Computed values

Q: What does DFT-PBEsol give for MgSnS2 in Pmm2?
A: The energy relative to the ordered Pmmm structure is 4.948 meV atom⁻¹.

Q: What does hybrid DFT (HSE06) give for NaCoRhF<sub>6</sub> in P312, no. 149 (with the lattice vectors of AgCoRhF<sub>6</sub>)?
A: The maximum local spin moment is 2.647 μB and the median of the optical transition energies is 11.32 eV.

Q: What does optB88-vdW give for Zn<sub>4</sub>O<sub>3</sub>S in I-42m, no. 121 (+1.6% strain along [110], no Poisson relaxation)?
A: The electron effective mass m* is 0.14 mₑ.

Task: estimate the rVV10 result for Mn<sub>2</sub>Co<sub>3</sub>Ge in P-3m1, no. 164 (at p = 6 GPa).
Answer: cell volume per atom 11.6 Å^3/atom

Measurements on Hf (P63/mmc) find a volume of 22.38 Å³/atom (diffraction).
Q: What does LDA+SOC give for beta-Hf?
A: The cell volume per atom is 20.3 Å^3/atom.

Task: estimate the LAK result for BaAl<sub>2</sub>TiO<sub>6</sub> in P4/mmm, no. 123 (with the lattice vectors of BaAl<sub>2</sub>HfO<sub>6</sub>).
Answer: electron effective mass m* 1.13 mₑ

Task: estimate the DFT (LDA) result for C<sub>14</sub>H<sub>8</sub>CuP<sub>6</sub>O<sub>2</sub> in P-1, no. 2 (at p = 3 GPa).
Answer: density of states within about 0.4 eV of the Fermi energy 0.106 states/eV per atom

Task: estimate the PET-OMat-S (machine-learned potential) result for NiCu<sub>10</sub>Al<sub>3</sub> in P3m1, no. 156.
Answer: incompressibility 130 GPa

Task: estimate the HSE06+D3 result for CSe<sub>2</sub> in R-3c, no. 167 (at p = 1 GPa).
Answer: computed E<sub>g</sub>^dir 3.002 eV

In experiments on Cs2TaCl6 (Fm-3m), the volume is 30.10 Å³/atom (200 K, diffraction).
Task: estimate the MS-PBEl result for Cs<sub>2</sub>TaCl<sub>6</sub> in P-3m1, no. 164.
Answer: cell volume per atom 35.3 Å^3/atom

Q: What does vdW-DF-cx give for Li5Ir6Al in Immm?
A: The density of states within about 0.4 eV of the Fermi energy is 0.862 states/eV per atom.

Task: estimate the DFT (r2SCAN) result for Hg<sub>4</sub>STe<sub>3</sub> in P-43m, no. 215 (+0.75% isotropic strain within the (001) plane).
Answer: elastic strain energy 0.316 meV atom⁻¹ and average in-plane stress (tensile positive) 0.239 GPa

Q: What does TPSS give for NbV<sub>3</sub>CN<sub>3</sub> in P3m1, no. 156?
A: The density of states within about 0.2 eV of the Fermi energy is 0.493 states/eV per atom, the spin polarization near the Fermi level is -19.98 % and the maximum local spin moment is 0.784 μB.

Task: estimate the MACE-MPA-0 (machine-learned potential) result for KLiInAs in R3m, no. 160 (remark: without LO-TO splitting).
Answer: highest Γ-point phonon frequency 376 cm⁻¹

Task: estimate the DFT (r2SCAN) result for MgZn<sub>5</sub>STe<sub>3</sub>Se<sub>2</sub> in Pm, no. 6.
Answer: cell volume per atom 25.6 Å^3/atom

In experiments on unstrained HfPd2In (Heusler, Fm-3m), the band gap is 0 eV (a metal, no gap).
Task: estimate the HSEsol+SOC result for HfPd2In in P4/mmm (+1.6% biaxial strain in the (001) plane).
Answer: computed band-gap energy 0.00 eV